stishovite (silicon(IV) oxide) (#136), (100) slab, film thickness 8.5 Å; PBE0@PBE; calculated Eg (direct): 7.269 eV; vs measured: bulk SiO2 (P42/mnm): optical gap = 8.75 eV (single crystal, 290 K, optical absorption threshold)
NbZrN2 (#187), point defect S_N, 1 out of 18; DFT (r2SCAN); ΔE_sub: 2.69 eV
SnPtSe4 (P21/m), sheet, 2 layers; GLLB-SC; calculated Eg (direct): 1.416 eV
Sc6InGaAl4N12 (P-1); PET-OMat-S (machine-learned potential); ΔHf: -1.30 eV atom⁻¹
Li21Al2Ga12 (P1), middle pair; DFT-PBE (remark: doubtful: it includes the strain energy of another functional's geometry); binding energy Eb of the defect pair (negative for attraction): -0.002 eV
Pb4Sn2SeSTe4 (#8); DFT-PBE (remark: doubtful: it includes the strain energy of another functional's geometry); mixing enthalpy with respect to Cm Pb2SnSeTe2 and Cm Pb2SnSTe2: 0.660 meV per atom
Sc4Y3N7 (#12), neutral point defect V_Y (site 1 of 2), 42-site supercell; r2SCAN+rVV10 (remark: doubtful: the moment doesn't fit the electron count, so bands are partly filled on this k-mesh); calculated largest Eg near the Fermi energy: 0.801 eV; calculated energy of the lowest unoccupied state relative to the highest occupied state: 0.000 eV
Sb4S3Te3 (#11); r2SCAN+D3(BJ); ΔHf: -0.21 eV atom⁻¹